DFT results

SrBi2O4 in C2/m, +2% uniaxial strain along [001], other dimensions held
functional: rVV10
remark: without LO-TO splitting
highest optical phonon frequency at Γ: 626 1/cm

Be2 S4 Se1 Zn3 in I4̄m2, +3.6% shear strain between [100] and [001]
functional: r2SCAN0
calculated VBM–CBM gap: 4.79 eV

W3Al in Pm-3n
functional: PET-OMAD-S (machine-learned potential)
remark: without LO-TO splitting
highest optical phonon frequency at Γ: 337 1/cm

Cd4 S2 Se1 Te1 in I4̄2m
functional: PET-MAD-S 1.6 (machine-learned potential)
bulk modulus B_0: 50 GPa

S1 Se1 W1 in R3m, +1% biaxial strain in the (0001) plane
functional: BEEF-vdW
calculated smallest valence-to-conduction band gap at the same k-point: 1.563 eV
expt.: S1 Se1 W1 (alloy, P63/mmc): optical gap 1.77 eV (1 layer, micro-photoluminescence peak)

h-BN in P63/mmc, +2.4% biaxial strain in the (0001) plane
functional: r2SCAN+rVV10
mean atomic volume: 9.2 Å^3/atom
expt.: unstrained BN (P63/mmc): volume 9.04 Å³/atom (diffraction)

Cl3 Ge1 Na1 in R3c, +1.5% biaxial strain in the (0001) plane
functional: GGA-PBEsol
E_strain: 0.700 meV atom⁻¹
average in-plane stress (tensile positive): 0.273 GPa

Lu4Se3S3 in Pmc21
functional: r²SCAN
mean atomic volume: 22.0 Å^3/atom

La2 Ni2 Y1 in Cmmm
functional: PBEsol+DMFT
largest local d moment surviving at long times in the paramagnet: 0.041 μ_B
largest instantaneous d-shell magnetic moment: 1.001 μ_B
m*/m_band: 1.085

CsKH2I4 in I422
functional: HSE
calculated smallest valence-to-conduction band gap at the same k-point: 4.658 eV

CrB-type ScSi
functional: GGA-PBEsol
mean atomic volume: 17.6 Å^3/atom

C1 N1 Ta2 in P3̄m1
functional: LDA
mean atomic volume: 10.9 Å^3/atom

Au1 O1 in P4₂/mmc
functional: HSE
density of states N(E) averaged over approximately E_F ± 0.2 eV: 0.230 states/eV per atom
average v_F: 6.396 10⁵ m/s

H2GaCl5 in P1
functional: HSE06+D3(BJ)
remark: without LO-TO splitting
highest optical phonon frequency at Γ: 2805 1/cm

Au1 Cu1 Pd2 in P4/mmm
functional: GGA-PBEsol
bulk modulus B_0: 189 GPa

Ag2 Au1 Mg3 in P4/mmm
functional: vdW-DF
density of states N(E) averaged over approximately E_F ± 0.2 eV: 0.305 states/eV per atom

Ga1 Lu1 O3 in R3̄c
functional: r²SCAN
calculated smallest valence-to-conduction band gap at the same k-point: 4.657 eV

Al1 Bi1 O3 in P4mm
functional: r²SCAN
ε_∞ (isotropic average): 5.222
directionally averaged long-wavelength refractive index: 2.285
linear birefringence (e-ray index minus o-ray index): -0.309

Br1 Cl1 H2 O2 Pb2 in P3m1
functional: r²SCAN
wavenumber of the lowest-lying optical phonon at the Brillouin zone centre (negative if imaginary): 30.58 1/cm

ZrAl2Ge in I4/mmm
functional: PET-OMAD-S (machine-learned potential)
mean atomic volume: 17.1 Å^3/atom

Hf1 O3 Pb1 in R3m
functional: MACE-MPA-0 (machine-learned potential)
heat of formation: -2.74 eV per atom

Sc5GaN6 in Pmmm
functional: SevenNet-0 (machine-learned potential)
bulk modulus B_0: 200 GPa

Nb1 O4 Sc1 in F4̄3m, on the lattice of AlNbO4
functional: DD-r2SCANH
calculated smallest valence-to-conduction band gap at the same k-point: 8.882 eV
expt.: unstrained Nb1 O4 Sc1 (monoclinic wolframite-type, P2/c): band gap 4.8 eV (powder, UV-vis diffuse reflectance)

CdZn3SeS2Te in Cm
functional: PET-OMAD-S (machine-learned potential)
mean atomic volume: 23.4 Å^3/atom